Simulation summary

orthorhombic tantala (Cmmm), N-on-O substitution ($\mathrm{N_{O}}$) (site 3 of 3), 10% N doping, +0.8% biaxial strain in the (001) plane
functional: DFT-PBE
M$_{tot}$ per cell: 1 μ_B
highest spin magnetic moment among all atomic sites: 0.463 μ_B

PtAgCuZn (Pmm2), (110) surface, 4.5 Å film
functional: optB86b-vdW
density of states within about 0.2 eV of the Fermi energy: 0.383 states/eV per atom

tungstenite (tungsten disulphide) (P6$_{3}$/mmc), 2D form, 2 layers thick
functional: rev-vdW-DF2
ionisation energy: 5.56 eV
measured: WS2 (R3m): ionisation energy = 5.74 eV (film, 1 layer)

tetragonal tin magnesium oxide (SnMgO$_{2}$) (P4/nmm), (100)-oriented surface, t$_{film}$ = 9.3 Å
functional: DFT-PBE
EA: 3.69 eV

vacancy-ordered double perovskite cesium hexachlorohafnate, (111)-oriented surface, t$_{film}$ = 11.9 Å
functional: DFT-PBEsol
surface formation energy: 0.06 J m-2

SrF2, (111) film, about 10 Å thick, with Cl for the outermost F
functional: PBE+D3(BJ)
ionisation energy: 8.58 eV

ScCu3In2O6 (C2/m), (010) surface, 4.9 Å film
functional: PBE+U
remark: doubtful: it includes the strain energy of another functional's geometry
surface formation energy: 0.99 J m-2

CuZnO2 (Pmma), neutral Cu-on-Zn antisite, 32-atom cell
functional: DFT-PBE
density of states within about 0.4 eV of the Fermi energy: 0.327 states/eV per atom

rocksalt titanium monocarbide
functional: GFN1-xTB (tight binding)
Voigt–Reuss–Hill shear modulus: 140.6 GPa
Young's modulus (Voigt–Reuss–Hill average): 359.9 GPa
elastic constant C$_{11}$: 463.5 GPa
elastic constant C$_{12}$: 177.6 GPa
elastic constant C$_{44}$: 139.0 GPa
ν$_{VRH}$: 0.280
measured: shear modulus = 182 GPa (cubic, 293 K, polycrystal average from single-crystal data), Young's modulus = 450 GPa (fcc), C11 = 513 GPa (halite, single crystal), C12 = 113 GPa (NaCl structure), C44 = 175 GPa (NaCl structure), Poisson's ratio = 0.187

trigonal Mg$_{3}$STe$_{2}$ (P$\bar{3}$m1), (11$\bar{2}$0)-oriented surface, t$_{film}$ = 10.0 Å
functional: WC
ionisation energy: 4.76 eV

rhombohedral magnesium ruthenium nitride (MgRuN$_{2}$) (R3m), (11$\bar{2}$0)-oriented surface, t$_{film}$ = 8.2 Å
functional: r2SCAN+rVV10
EA: 3.80 eV

rhombohedral KSn$_{4}$P$_{3}$O$_{12}$ (R3c)
functional: DFT-r2SCAN
a-axis lattice constant: 9.796 angstrom
length of lattice vector c: 24.53 angstrom
mass density: 3.904 g/cm^3
mean NN distance: 1.716 angstrom
average nearest-neighbor distance around K (CN = 12): 2.915 angstrom
measured: a = 9.734, c = 24.475 Å (293 K, diffraction), density = 3.999 g/cm³ (X-ray density, X-ray diffraction)

rhombohedral intermetallic Y$_{3}$Au$_{4}$ (R$\bar{3}$)
functional: DFT-r2SCAN
a-axis lattice constant: 13.42 angstrom
length of lattice vector c: 6.016 angstrom
measured: a = 13.366, c = 5.964 Å (296 K, X-ray diffraction)

Rh2O3(II)-type indium(III) oxide
functional: DFT-PBEsol
E$_{f}$: -1.65 eV per atom
measured: In2O3 (Ia-3): formation enthalpy = -930.9 kJ/mol, or -1.93 eV/atom (298 K)

lead(II) sulfide, thin film exposing the (001) face, roughly 12 Å in thickness, outermost Pb sites occupied by Hg
functional: rVV10
mean NN distance: 2.852 angstrom
height difference Δz between the highest and lowest atoms: 8.990 angstrom
d$_{NN}$ between a substituted site and the rest of the film: 2.833 angstrom

wurtzite CdTe (P63mc), (11-20) surface, 11.6 Å film
functional: DFT-PBE
surface formation energy: 0.17 J m-2

B2 NiAl (Pm-3m), (110) surface, 6.1 Å film
functional: DFT-PBE
density of states within about 0.2 eV of the Fermi energy: 0.535 states/eV per atom

trigonal GaAlNAs (P3m1), neutral vacancy on the Ga sublattice ($\mathrm{V_{Ga}}$), 36-atom cell, μ$_{i}$ = μ$_{i}$(pure element)
functional: PET-MAD-S 1.6 (machine-learned potential)
formation energy E$_{f}$: 1.84 eV

fcc ruthenium metal, (110)-oriented surface, t$_{film}$ = 6.7 Å
functional: EAM (force field)
surface formation energy: 2.90 J m-2

ferroelectric sodium nitrite
functional: DFT-r2SCAN
average volume per atom: 12.8 A^3/atom
measured: volume = 13.83 Å³/atom (diffraction)

L10 CoPt, (110)-oriented surface, t$_{film}$ = 3.8 Å
functional: DFT-PBE
net spin moment: 1.24 μ_B/atom

cubic scandium titanium nitride (Sc$_{3}$TiN$_{4}$) (Pm$\bar{3}$m), neutral Ti-on-Sc antisite ($\mathrm{Ti_{Sc}}$), 32-site supercell
functional: DFT-PBE
average displacement of first-nearest-neighbor atoms away from the defect site: -0.056 angstrom
largest host-atom relaxation distance: 0.068 angstrom

tetragonal In$_{5}$P$_{3}$Bi$_{2}$ (I$\bar{4}$m2)
functional: rVV10
remark: doubtful
density of states within about 0.4 eV of the Fermi energy: 0.110 states/eV per atom

rhombohedral nickel(II) oxide (R$\bar{3}$m), N-on-O substitution ($\mathrm{N_{O}}$), 1-in-14 replacement
functional: DFT-PBEsol
ΔE$_{sub}$: 2.38 eV